First-principles data

| Compound | Space group | Case | experiment | Functional | Remark | Result |
|---|---|---|---|---|---|---|
| MgN4NiTh2 | Pmm2 | under +4.5% shear between [001] and [100] | - | HSE06 | doubtful | calculated min. direct gap 0.900 eV |
| TaV4 | R-3m | - | - | r²SCAN | - | density of states N(E) averaged over approximately EF ± 0.2 eV 1.593 states/eV per atom; directionally averaged bare plasma frequency 6.068 eV; bare in-plane plasma frequency ωp,ab 6.067 eV; orientationally averaged ρλ figure of merit 5.155 10⁻¹⁶ Ω m²; in-plane ρ0 × λ (⊥ c) 5.150 10⁻¹⁶ Ω m²; ρ0 × λ (∥ c) 5.164 10⁻¹⁶ Ω m² |
| Co2Ge2Sn | P-3m1 | - | - | HSEsol | - | minimum optical phonon frequency ω_min at the Γ point (imaginary modes negative) 60.37 cm-1 |
| CSi7 | Amm2 | - | - | LDA | - | calculated band gap 0.00 eV |
| ordered Tl2Sb0.5P0.5Bi | I-4 | - | - | r²SCAN | - | density 7.901 g/cc; mean NN distance 2.767 Å; length of lattice vector a 6.651 Å; cell length c 13.19 Å; average distance from the Tl site to its 4 nearest neighbors 2.878 Å |
| PdTa | P4/mmm | - | - | BEEF-vdW | - | Debye temperature derived from elastic moduli 291.8 K |
| HfThBr8 | I-4m2 | - | - | PET-MAD-S 1.6 (machine-learned potential) | without LO-TO splitting | top zone-centre optical mode 219 cm-1 |
| cesium tin chloride (CsSnCl3) | Pnma | - | - | rev-vdW-DF2 | - | formation energy per atom -1.66 eV per atom |
| CdPb3SeTe3 | R3m | - | - | AM05 | doubtful: it includes the strain energy of another functional's geometry | formation energy per atom -0.38 eV per atom |
| Hg4Se3Te | Cm | on the lattice of Cd4Se3Te | - | r²SCAN | without LO-TO splitting | top zone-centre optical mode 174 cm-1 |
| Co5Al2 | R-3m | - | - | SevenNet-0 (machine-learned potential) | - | formation energy per atom -0.27 eV per atom |
| TaZnGaAl | I-4m2 | - | - | HSE06 | - | V/N 15.6 Å^3/atom |
| C3SiTiV | P3m1 | - | - | HSE06 | - | V/N 11.4 Å^3/atom |
| bismuth dioxide (BiO2) | C2/c | under uniaxial strain of +2% in the [001] direction | - | LDA | - | energy difference ΔE with respect to the unstrained lattice 2.067 meV per atom; tension-positive uniaxial stress 2.404 GPa |
| ordered MgHf0.5Zr0.5N2 | P2/m | ε_biax = +3.6% in the (010) plane | - | r²SCAN | - | V/N 12.0 Å^3/atom |
| Sr2NBr | R-3m | - | volume = 24.37 Å³/atom (diffraction) | PET-OMAD-S (machine-learned potential) | - | V/N 23.7 Å^3/atom |